DFT results

With DFT-PBEsol, we obtain for ZrTi$_2$N$_3$ (zirconium titanium nitride) in P$\bar{3}$m1, no. 164 (-1.5% (10$\bar{1}$0) biaxial strain) a volume of 9.9 Å³/atom.
With PET-MAD-S 1.6+D3(BJ) (machine-learned potential), we obtain for In$_2$SeS in P$\bar{6}$m2, no. 187 (external pressure of 1.5 GPa) a volume of 26.6 Å³/atom.
With DFT-r2SCAN, we obtain for B$_3$P$_2$As in I$\bar{4}$m2, no. 119 (uniaxially strained by -0.5% along [100]) a volume of 12.3 Å³/atom.
Calculations on GdMnO$_3$ (gadolinium manganite) in R$\bar{3}$c, no. 167 with MACE-MPA-0 (machine-learned potential) (remark: not the ground state) yield a volume of 11.8 Å³/atom. Experiment gives GdMnO3 (Pnma) a volume of 11.59 Å³/atom (diffraction).
With DFT-PBE, we obtain for Zn$_4$Se$_3$S in Pm$\bar{3}$m, no. 221 a volume of 18.7 Å³/atom.
Calculations on TiMo$_2$NbS$_8$ (titanium molybdenum niobium sulfide) in P3m1, no. 156 with PBE+D3(BJ) yield a volume of 17.8 Å³/atom.
Calculations on Hf$_4$CN$_3$ in C2/m, no. 12 (-3% (001) biaxial strain) with CHGNet 0.3.0 (machine-learned potential) yield a volume of 11.6 Å³/atom.
With DFT-PBE, we obtain for TiVO$_4$ (titanium vanadium oxide) in I$\bar{4}$m2, no. 119 (-1% (110) biaxial strain) a volume of 11.2 Å³/atom.
With DFT-PBEsol, we obtain for TiSiO$_4$ (titanium orthosilicate) in P2$_1$/c, no. 14 a volume of 9.0 Å³/atom.
With DFT (LDA), we obtain for GeAs$_2$S$_2$Te$_2$ in Cm, no. 8 (external pressure of 4 GPa) a volume of 22.5 Å³/atom.
With DFT (LDA), we obtain for Hg2SeTe in P-4m2 (-1.5% uniaxial strain along [001]) a volume of 30.9 Å³/atom.
With DFT-PBE, we obtain for L12 TaCo$_3$ a volume of 12.0 Å³/atom. In experiments on it, the volume is 12.36 Å³/atom (diffraction).
Calculations on MoW4 in C2/m with EAM (force field) yield a volume of 15.9 Å³/atom.
Calculations on CaAl2Pb2 in P-3m1 with PET-OMat-S (machine-learned potential) yield a volume of 28.4 Å³/atom.
With DFT-r2SCAN, we obtain for TiVSi$_2$ (titanium vanadium silicide) in R$\bar{3}$m, no. 166 a volume of 15.4 Å³/atom.
Calculations on In2Al2PBi3 in Pmm2 with DFT-PBE yield a volume of 32.6 Å³/atom.
Calculations on intermetallic Ti$_2$PtZn in P4mm, no. 99 with revPBE yield a volume of 16.0 Å³/atom.
With DFT-PBEsol, we obtain for intermetallic MnNi in P$\bar{6}$m2, no. 187 (remark: not the ground state; doubtful) a volume of 10.3 Å³/atom. When MnNi (P4/mmm) is measured, the volume is 11.89 Å³/atom (diffraction).
Calculations on CSi$_3$ in P3m1, no. 156 with DFT-PBE yield a volume of 14.8 Å³/atom.
With SevenNet-0 (machine-learned potential), we obtain for Ti2NbN3 in P-3m1 a volume of 10.1 Å³/atom.
With AM05, we obtain for intermetallic Fe$_4$Co$_3$Pd in P4/mmm, no. 123 a volume of 11.5 Å³/atom.
Calculations on TlMn$_4$Ni$_3$O$_{12}$ (thallium manganese nickel oxide) in Im$\bar{3}$, no. 204 with PBE+U yield a volume of 10.2 Å³/atom.
With DFT-PBEsol, we obtain for WO3 in Pm-3m a volume of 13.7 Å³/atom. When WO3 (P21/c) is measured, the volume is 13.24 Å³/atom (diffraction).
With MACE-MPA-0 (machine-learned potential), we obtain for ScInO$_3$ (scandium indium oxide) in R$\bar{3}$, no. 148 (+1% (0001) biaxial strain) a volume of 13.7 Å³/atom.
Calculations on Sn$_3$GeSi$_2$ in P3m1, no. 156 (+0.5% (10$\bar{1}$0) biaxial strain) with GFN1-xTB (tight binding) yield a volume of 27.8 Å³/atom.
Calculations on intermetallic NiCu$_3$ in Cmmm, no. 65 with DFT-r2SCAN yield a volume of 11.2 Å³/atom.
Calculations on filled skutterudite LaFe$_4$As$_{12}$ in Im$\bar{3}$, no. 204 with DFT-PBE yield a volume of 17.2 Å³/atom.
With MACE-MPA-0 (machine-learned potential), we obtain for intermetallic W$_2$IrAg in Pmm2, no. 25 (external pressure of 12 GPa) a volume of 15.0 Å³/atom.
With EAM (force field), we obtain for intermetallic TaW in Cmmm, no. 65 (-1.2% (100) biaxial strain) a volume of 16.6 Å³/atom.
Calculations on RuPdGe$_2$ (ruthenium palladium germanide) in P2$_1$, no. 4 with DFT-PBEsol yield a volume of 14.4 Å³/atom.
With Stillinger-Weber (force field), we obtain for 8H-zinc(II) sulfide in P6$_3$mc, no. 186 (external pressure of 2 GPa) a volume of 19.3 Å³/atom. Measurements on ZnS (8-layer polytype, P63mc) at ambient pressure find a volume of 19.71 Å³/atom (diffraction).
Calculations on HfMoN$_2$ (hafnium molybdenum nitride) in Pnnm, no. 58 (uniaxially strained by -0.5% along [010]) with PET-OMAD-S (machine-learned potential) yield a volume of 10.7 Å³/atom.